alpha-trilithium nitride | PBEsol | length of lattice vector a 3.609 Å | c-axis length 3.849 Å | ρ 1.332 g/cc | mean nearest-neighbor separation 2.004 Å | shortest N–neighbor distance in the first coordination shell 1.925 Å | d_max from N to its first coordination shell 2.084 Å [measured: a = 3.648, c = 3.875 Å (293 K, powder X-ray diffraction), density 1.3 g/cm³]
TaW4Ge3Si7 (space group Cm) | PBEsol | computed energy gap 0.00 eV
Ge4ScBi3Te10 (space group Pm, #6), (001) biaxial strain, ε_∥ = +1.5%, ε_⊥ = 0 | PBEsol (remark: doubtful) | strain energy 4.364 meV/atom
InAl5P3As3 (space group Cm, #8) | PBE0@PBE | computed smallest valence-to-conduction band gap at the same k-point 2.717 eV
wurtzite beryllium telluride (space group P63mc, #186) | LAK | computed energy gap 2.60 eV [measured: BeTe (F-43m): band gap 2.8 eV (indirect)]
Sn2GeSiO8 (space group Cmm2, #35) | PBEsol (remark: without LO-TO splitting) | top zone-centre optical mode 811 cm^-1
hcp magnesium metal, (11-20) biaxial strain, ε = -0.8% | PBEsol | length of lattice vector a 3.160 Å | c-axis length 5.111 Å | ρ 1.816 g/cc | mean nearest-neighbor separation 3.142 Å | shortest Mg–neighbor distance in the first coordination shell 3.142 Å | d_max from Mg to its first coordination shell 3.188 Å [measured: unstrained Mg (hcp, P63/mmc): a = 3.209 Å (polycrystal, minor phase in as-cast Mg-Ni-Cu(-Y) alloy, XRD Rietveld refinement); unstrained Mg (hexagonal, P63/mmc): density 1.7 g/cm³]
HfNbTi2O8 (space group Pm, #6) | PBEsol | maximum site-projected spin moment 0.202 μB
CsNaNiF6 (space group F-43m) | mBJ (remark: doubtful) | directionally averaged hole effective mass (harmonic mean) 5.001 m_e
GeY2S4 (space group I-4m2, #119) | PBE | CBM effective mass 0.38 m_e
PbSnSeTe (space group P4/mmm, #123), pressurized to 1 GPa | LDA | length of lattice vector a 4.328 Å | c-axis length 6.092 Å | ρ 7.749 g/cc | mean nearest-neighbor separation 3.046 Å | shortest Te–neighbor distance in the first coordination shell 3.046 Å | d_max from Te to its first coordination shell 3.060 Å
Mg2CrBiO6 (space group Cmcm, #63) | PBE+U | formation enthalpy -2.28 eV atom⁻¹
MnCoNi (space group I4mm, #107) | SevenNet-l3i5 (machine-learned potential) (remark: not the ground state) | lowest zone-center optical phonon frequency (negative if imaginary) 203.7 cm^-1
Sn2S3Se (space group P3m1) | PBE+D3(BJ) | length of lattice vector a 3.708 Å | c-axis length 11.78 Å | ρ 4.887 g/cc | mean nearest-neighbor separation 2.611 Å
NiIn2S4 (space group Fd-3m), -0.75% uniaxial strain along [111] | PBEsol | electronic DOS in a window of about ±0.4 eV centered on the Fermi energy 0.664 states/eV per atom | spin polarization P close to the Fermi level -25.12 % | maximum site-projected spin moment 0.705 μB | strain energy 0.295 meV/atom | uniaxial stress (tension positive) -0.653 GPa
WMoS2Se2 (space group P-6m2, #187), (0001) biaxial strain, ε = +1.5% | GFN1-xTB (tight binding) (remark: doubtful: it relaxed to a cell whose proportions differ from the given one's by over 8%) | strain energy 4.818 meV/atom | mean in-plane normal stress in the tension-positive convention 2.762 GPa
RuNiSi2 (space group P4/mmm, #123), pressurized to 3 GPa | PET-OMat-S (machine-learned potential) | lowest zone-center optical phonon frequency (negative if imaginary) 113.8 cm^-1
KMnAsO4 (space group Pna21, #33) | r²SCAN | net magnetic moment μ 0.00 μ_B/atom
Ba2BiSbO6 (space group Fm-3m), +2.4% biaxial strain in the (001) plane, other dimensions held | HSE06@PBE | computed energy gap 2.55 eV
WV3Si2Ge2 (space group Pm, #6), under +4.5% shear between [010] and [100] | r²SCAN | mean nearest-neighbor separation 2.518 Å | shortest Si–neighbor distance in the first coordination shell 2.496 Å | d_max from Si to its first coordination shell 3.064 Å
beta-disodium disulfide (space group P63/mmc, #194), pressurized to 6 GPa | PBE | CBM effective mass 0.58 m_e
In2Al2SbAs3 (space group Pm, #6) | r²SCAN (remark: doubtful: it includes the strain energy of another functional's geometry) | formation enthalpy -0.42 eV atom⁻¹
hexagonal close-packed yttrium, (0001) biaxial strain, ε_∥ = +2.4%, ε_⊥ = 0 | PBE | electronic DOS in a window of about ±0.2 eV centered on the Fermi energy 1.985 states/eV per atom | mean carrier speed at the Fermi energy 2.638 10⁵ m/s | strain energy 11.06 meV/atom | mean in-plane normal stress in the tension-positive convention 2.211 GPa
Sc2InAlO6 (space group R3, #146), (0001) biaxial strain, ε = -2% | r²SCAN (remark: doubtful) | directionally averaged hole effective mass (harmonic mean) 2.538 m_e